According to r2SCAN, CrPO4 [Cmcm] (pressurized to 15 GPa) has a unit-cell parameter a of 5.121 angstrom, a cell parameter along the b axis of 7.428 angstrom, a cell length c of 5.905 angstrom, a mass per unit volume of 4.345 g/cm³, a mean nearest-neighbour (NN) spacing of 1.585 angstrom and an average distance from the Cr site to its 6 nearest neighbors of 1.952 angstrom. In the lab, CrPO4 (Cmcm) shows a = 5.165, b = 7.75, c = 6.131 Å (on the paper's own axes). According to r2SCAN, ordered Ta0.5Nb0.5Pd3 [P2_1/m] (pressurized to 4 GPa) has a unit-cell parameter a of 4.838 angstrom, a cell parameter along the b axis of 4.544 angstrom, a cell length c of 10.95 angstrom, a mass per unit volume of 12.59 g/cm³, a mean nearest-neighbour (NN) spacing of 2.733 angstrom and a smallest first-neighbour distance of tantalum of 2.729 angstrom. According to HSE06, BaAl2In2O7 [P63/m] (at 4.5 GPa) has a unit-cell parameter a of 5.243 angstrom, a cell length c of 13.63 angstrom, a mass per unit volume of 5.454 g/cm³, a mean nearest-neighbour (NN) spacing of 1.899 angstrom and an average distance from the In site to its 6 nearest neighbors of 2.155 angstrom. At the HSE06+D3 level, ordered MoS0.5Se1.5 [P2_1/m] shows a unit-cell parameter a of 5.589 angstrom, a cell parameter along the b axis of 3.230 angstrom, a cell length c of 12.98 angstrom, a mass per unit volume of 6.531 g/cm³, a mean nearest-neighbour (NN) spacing of 2.443 angstrom and a conventional unit-cell parameter β of 90.45 °.